compound; space group; functional; shear modulus μ [GPa]; Young modulus [GPa]; Poisson's ratio ν; calculated density [g/cc]; bulk modulus [GPa]; universal anisotropic index; measured
Ce3Ni2B2N3; #139; DFT-r2SCAN; 92.3; 232; 0.26; 7.71; 159; 0.20; -
Ti3VSb2(PO4)6; #146; r2SCAN+U; 43.3; 108; 0.25; 3.47; 69.5; 0.25; -
DyHg3; P63/mmc; DFT-r2SCAN; 19.1; 52.7; 0.38; 13.7; 71.2; 0.48; -
Ca4Rh3; C2/c; DFT-r2SCAN; 21.4; 55.7; 0.30; 4.55; 45.5; 0.60; -
CaMg2Bi2; #164; r2SCAN+rVV10; 26.8; 65.8; 0.23; 5.66; 39.9; 0.10; density = 5.8 g/cm³ (Al2CaSi2 type, direct density measurement), bulk modulus = 37 GPa (synchrotron XRD in a diamond anvil cell)
LaZnFeTiO6; #7; r2SCAN+U; 56.0; 148; 0.32; 5.54; 120; 1.6; -
H; #194; r2SCAN+rVV10; 0.8; 1.6; 0.05; 0.13; 0.6; 0.52; H2 (solid, P63/mmc): density = 0.088 g/cm³, bulk modulus = 0.2 GPa (measurement temperature between 1 and 300 K)
BaMo(BO3)2; #2; r2SCAN+U; 36.5; 98.0; 0.34; 4.58; 87.3; 4.3; -
CrPdAl2; #123; DFT-r2SCAN; 40.6; 110; 0.36; 6.14; 130; 40; -
SrMg3Si2; #12; DFT-r2SCAN; 35.0; 85.3; 0.22; 2.63; 50.8; 0.23; -
Hf2V3Ni; #166; DFT-r2SCAN; 69.4; 183; 0.32; 10.1; 167; 0.11; -
Ho2O2S; #164; DFT-r2SCAN; 74.5; 189; 0.27; 8.15; 134; 0.11; density = 8.02 g/cm³ (X-ray)
Co3CuGa4; #123; DFT-r2SCAN; 71.9; 189; 0.31; 8.96; 165; 0.93; -
Ba2SrGa2Si2; Immm; DFT-r2SCAN; 25.9; 63.3; 0.22; 4.53; 37.4; 0.55; -
CrFe4Pt; F-43m; DFT-r2SCAN; 96.6; 242; 0.25; 10.1; 163; 0.37; -
NbPd4; #87; DFT-r2SCAN; 71.3; 192; 0.34; 11.3; 204; 1.0; -
VSb3(PO4)6; #146; r2SCAN+U; 49.0; 120; 0.22; 3.68; 71.1; 0.47; -
PdS2; #12; r2SCAN+rVV10; 18.7; 49.5; 0.33; 5.02; 34.1; 11; PdS2 (orthorhombic, Pbca): density = 4.71 g/cm³
Hf2GeAs; #166; DFT-r2SCAN; 74.5; 187; 0.26; 10.6; 128; 1.3; -
Sm2Mo4O15; P-1; DFT-r2SCAN; 32.7; 83.6; 0.28; 4.74; 61.4; 0.21; -
Sc6RuRh; #139; DFT-r2SCAN; 39.8; 102; 0.28; 4.70; 75.9; 0.91; -
Mn4Ta2O9; #165; r2SCAN+U; 56.0; 150; 0.34; 6.84; 158; 0.36; density = 6.81 g/cm³ (hexagonal, Mn4Nb2O9 type, X-ray density), bulk modulus = 153.3 GPa (powder, high-pressure synchrotron XRD)
CuGaI4; I-4; r2SCAN+rVV10; 9.6; 23.6; 0.23; 5.04; 13.8; 1.5; -
MgPd4Ag3; I4/mmm; DFT-r2SCAN; 38.6; 105; 0.37; 10.1; 130; 3.9; -
TlHgCl3; #62; r2SCAN+rVV10; 8.8; 23.0; 0.31; 6.34; 19.1; 1.6; -
Ti3W; #225; DFT-r2SCAN; 14.1; 41.1; 0.46; 8.23; 153; 1.9; -
MgAl6O10; #8; DFT-r2SCAN; 110; 280; 0.27; 3.62; 205; 0.99; -
LaCr3(BO3)4; #155; r2SCAN+U; 70.7; 188; 0.33; 4.40; 175; 1.7; -
Pt6Ge2Si; #189; DFT-r2SCAN; 40.8; 115; 0.41; 16.4; 201; 1.5; -
C10H8F3LiN4O; #2; r2SCAN+rVV10; 5.6; 15.0; 0.33; 1.60; 13.4; 4.9; -
Sr2Pt4Si3Sb; P-4m2; DFT-r2SCAN; 36.8; 100; 0.36; 9.87; 120; 0.62; -
Sr12Fe8O27; #2; r2SCAN+U; 75.2; 190; 0.26; 5.32; 133; 0.06; -